cubic NZr by HSE06 -> lattice constant a 4.562 Å [experiment: a = 4.567 Å (NaCl type)]
fluorite O2Zr by rev-vdW-DF2 -> formation energy -3.58 eV per atom [experiment: O2Zr (phase not stated): formation enthalpy = -1097 kJ/mol (298 K)]
inverse spinel Fe2NiO4 [Imma, orthorhombic] by r2SCAN+D3 (remark: D3 may have made this false) -> net magnetic moment 0.29 μB per atom [experiment: Fe2NiO4 (inverse spinel, Fd-3m): saturation moment per atom = 0.329 μB (0 K)]
corundum-type O3V2 by optB86b-vdW -> isotropic shear modulus 98.1 GPa, isotropic Young's modulus 255 GPa, isotropic Poisson's ratio 0.302, elastic constant C11 305 GPa, elastic constant C12 134 GPa, elastic constant C13 182 GPa [experiment: shear modulus = 81.2 GPa (α-Al2O3 type (trigonal), single crystal, 298 K, Hill average, ultrasonic pulse), Poisson's ratio = 0.294 (α-Al2O3 type (trigonal), single crystal, 298 K, Hill average, ultrasonic pulse), C11 = 256 GPa (high-temperature metallic phase, 273 K), C12 = 71.5 GPa (high-temperature metallic phase, 298 K), C13 = 148 GPa (trigonal, single crystal, 293 K, ultrasonic)]
CHf2In MAX phase by LAK -> longitudinal speed of sound 4.94 km/s, transverse speed of sound 3.02 km/s, Debye temperature 377 K [experiment: Debye temperature = 330 K (211 MAX phase, calorimetric)]
CsSc(SeO3)2 [Pnma] by revPBE+D3 -> volume 17.6 Å³ per atom [experiment: volume = 17.12 Å³/atom (298 K, diffraction)]
monoclinic S3Ti [P21/m, monoclinic] by r2SCAN (remark: the highest polar mode's) -> TO phonon at Γ 569 cm⁻¹
tetragonal Au2Tm [I4/mmm, tetragonal] by HSEsol -> volume 19.4 Å³ per atom [experiment: volume = 19.69 Å³/atom (diffraction)]
CdI2-type PdTe2 by r2SCAN0 -> lattice constant a 4.036 Å, lattice constant c 5.265 Å [experiment: a = 4.037, c = 5.132 Å (merenskyite)]
fluorite-type O2Tb, 4f in valence by r2SCAN+rVV10 -> volume 12.1 Å³ per atom [experiment: volume = 11.81 Å³/atom (diffraction)]
monoclinic Cl4Te [C2/c, monoclinic] by BEEF-vdW, with its ensemble's spread -> formation energy -0.76 eV per atom [experiment: formation enthalpy = -77.38 kcal/mol (calorimetry)]
β-Cs2O4S by HSE06+D3 (remark: the highest polar mode's) -> TO phonon at Γ 1169 cm⁻¹
benitoite (BaO9Si3Ti) by BEEF-vdW -> elastic constant C33 202 GPa, elastic constant C44 54.2 GPa, elastic constant C66 59.1 GPa
monoclinic Hg3S4Tl2 [C2/c, monoclinic] by LAK -> formation energy -0.26 eV per atom
hexagonal MnO3Y [P63cm, hexagonal] by BLYP -> spin moment of Mn 3.03 μB [experiment: ordered moment = 3.09 μB (for Mn, at 1.5 K, by neutron diffraction, on a powder)]
orthorhombic O18Pb2Se5V3 [Pnma, orthorhombic], at the r2SCAN+U geometry by r2SCANh -> calculated least direct gap 3.17 eV
LiF [Fm-3m] by revPBE+D3 -> highest phonon at Γ with LO-TO splitting 653 cm⁻¹, LO phonon at Γ 653 cm⁻¹ [experiment: zone-centre LO phonon = 659 cm⁻¹ (NaCl type)]
cubic Ni2SnZr [Fm-3m, cubic] by rev-vdW-DF2 -> longitudinal speed of sound 4.99 km/s, transverse speed of sound 2.34 km/s, Debye temperature 311 K [experiment: Debye temperature = 318 K (calorimetric, low-temperature specific heat)]
rhombohedral OTl2 [R-3m, rhombohedral] by HSEsol -> formation energy -0.49 eV per atom [experiment: formation enthalpy = -42.5 kcal/mol (298 K)]
cubic Na2S by BEEF-vdW -> isotropic shear modulus 19.4 GPa, isotropic Young's modulus 47.8 GPa, isotropic Poisson's ratio 0.233, elastic constant C11 55.8 GPa, elastic constant C12 16.8 GPa, elastic constant C13 16.8 GPa [experiment: C11 = 81.4 GPa (antifluorite), C12 = 33.4 GPa (antifluorite)]
monoclinic HKO [P21/c, monoclinic] by r2SCANh -> volume 13.5 Å³ per atom [experiment: volume = 14.04 Å³/atom (diffraction)]
rock-salt EuS by optB88-vdW -> elastic constant C33 150 GPa, elastic constant C44 28.4 GPa, elastic constant C66 28.4 GPa [experiment: C44 = 27.3 GPa (cubic, 77 K)]
tetragonal BaCuFSe [P4/nmm, tetragonal] by LDA -> lattice constant a 4.114 Å, lattice constant c 8.929 Å [experiment: a = 4.239, c = 9.122 Å]
tetragonal BFe2 [I4/mcm, tetragonal] by PBEsol -> volume 8.6 Å³ per atom [experiment: volume = 9.24 Å³/atom (diffraction)]